Simulation summary

| Crystal | Symmetry | Functional | Remark | Result | observed |
|---|---|---|---|---|---|
| bcc sodium | - | PBE | - | volume 37.0 Å³/atom | volume 37.71 Å³/atom (5 K, diffraction) |
| orthorhombic thorium sesquisulfide (Th2S3) | #62 | PBE0 | - | theoretical band gap 0.24 eV | - |
| orthorhombic barium magnesium fluoride (BaMgF4) | #36 | HSE06+D3 | - | formation energy -3.94 eV/atom | - |
| cubic perovskite potassium magnesium fluoride | - | r²SCAN+D4 | - | formation energy -3.60 eV/atom | - |
| zinc-blende InAs | F-43m | B3LYP | - | formation energy -0.39 eV/atom | formation enthalpy -58.6 kJ/mol (298 K) |
| calcite-type iron borate | - | vdW-DF2 | - | lattice constant a 4.723 Å; lattice constant c 14.872 Å | a = 4.628, c = 14.488 Å (calcite type, 298 K, X-ray powder diffraction) |
| stannite copper cadmium tin selenide | - | r²SCANh | - | formation energy -0.50 eV/atom | - |
| hexagonal ferric selenite (Fe2(SeO3)3) | #176 | B3LYP | - | lattice constant a 8.174 Å; lattice constant c 7.465 Å | a = 7.872, c = 7.326 Å (single crystal, single-crystal X-ray diffraction) |
| L21 AlNi2Zr | - | rVV10 | - | lattice constant a 6.154 Å | a = 6.123 Å (Cu2MnAl type) |
| YNiSi3 | Cmmm | LAK | - | formation energy -0.56 eV/atom | - |
| B2 nickel monoaluminide | #221 | HSEsol | - | isotropic shear modulus 88.4 GPa; isotropic Young's modulus 228 GPa; isotropic Poisson's ratio 0.291; elastic constant C11 250 GPa; elastic constant C12 149 GPa; elastic constant C13 149 GPa | shear modulus 71.5 GPa (B2, 298 K), Young's modulus 190 GPa, Poisson's ratio 0.318 (ultrasonic pulse-echo), C11 211.5 GPa (B2), C12 143 GPa (B2, single crystal, 298 K) |
| cubic cobalt triantimonide (CoSb3) | #204 | rev-vdW-DF2 | - | longitudinal speed of sound 4.71 km/s; transverse speed of sound 2.80 km/s; Debye temperature 322 K | longitudinal speed of sound 4623 m/s, transverse speed of sound 2.64 km/s, Debye temperature 319 K (skutterudite, 298 K, from elastic constants, 95% dense) |
| hexagonal FeGe | P6/mmm | PET-OMATPES (a learned potential that was trained on r²SCAN), at its own relaxed structure and not DFT's | - | volume 14.8 Å³/atom | FeGe (P213): volume 12.89 Å³/atom (diffraction) |
| tetragonal tin(IV) fluoride (SnF4) | #139 | B3LYP | - | volume 14.5 Å³/atom | volume 13.01 Å³/atom (diffraction) |
| tetragonal rubidium dihydrogen phosphate | - | PBE+D3 | - | lattice constant a 7.579 Å; lattice constant c 7.289 Å | a = 7.608, c = 7.296 Å (298 K) |
| scheelite-type SrMoO4 | I41/a | LDA | - | highest phonon at Γ with LO-TO splitting 919 cm⁻¹ | - |
| orthorhombic europium manganite | - | HSE06 | - | theoretical least direct gap 2.18 eV | - |
| alpha-ThSi2-type LaSi2 | I41/amd | LDA | - | lattice constant a 4.237 Å; lattice constant c 13.761 Å | a = 4.27, c = 13.72 Å (Cc type (ThSi2)) |
| antifluorite diberyllium boride | - | r²SCAN+rVV10 | - | formation energy 0.05 eV/atom | formation enthalpy -16.7 kcal/mol (298 K) |
| monoclinic Ba2O18Te3V4 | #15 | MS2 | - | formation energy -2.17 eV/atom | - |
| triclinic Ce6S17Si4 | #2 | RPBE | - | formation energy -1.41 eV/atom | - |
| monoclinic Bi2Cl8Hg3S2 | #12 | PBE | - | lattice constant a 13.227 Å; lattice constant b 7.586 Å; lattice constant c 9.584 Å; cell angle β 116.95 degrees | a = 12.938, b = 7.383, c = 9.261 Å (on the paper's own axes) |
| La3Ni | Pnma | optB86b-vdW | - | formation energy -0.19 eV/atom | formation enthalpy -52.1 kJ/mol |
| body-centered cubic molybdenum | - | B3LYP | - | magnetic moment 0.00 μB/atom | - |
| hexagonal chromium monohydride | #194 | LDA | - | volume 6.4 Å³/atom | - |
| tetragonal magnesium tantalate (MgTa2O6) | #136 | HSE06 | - | theoretical least direct gap 4.49 eV | optical gap 4.28 eV (at an unstated temperature, from the absorption edge in transmission, on a single crystal) |
| xenotime erbium phosphate | - | r²SCAN0 | the highest of several in any direction | LO phonon at Γ 1236 cm⁻¹ | - |
| spodumene (AlLiO6Si2) | - | MS2 | - | bulk modulus 146 GPa | bulk modulus 144 GPa (spodumene HT-C2/c) |
| spinel MnCr2S4 | Fd-3m | r²SCAN+rVV10 | - | formation energy -1.11 eV/atom | - |
| hexagonal Ga2Y | #191 | revPBE+D3 | - | lattice constant a 4.185 Å; lattice constant c 3.970 Å | a = 4.197, c = 4.094 Å (polycrystal, powder X-ray diffraction) |
| C11b tungsten disilicide | - | PBE0 | - | elastic constant C33 608 GPa; elastic constant C44 232 GPa; elastic constant C66 225 GPa | C33 552.3 GPa, C44 211.6 GPa, C66 217.5 GPa |
| PrFe4P12 | Im-3 | vdW-DF-cx | - | elastic constant C33 346 GPa; elastic constant C44 117 GPa; elastic constant C66 117 GPa | - |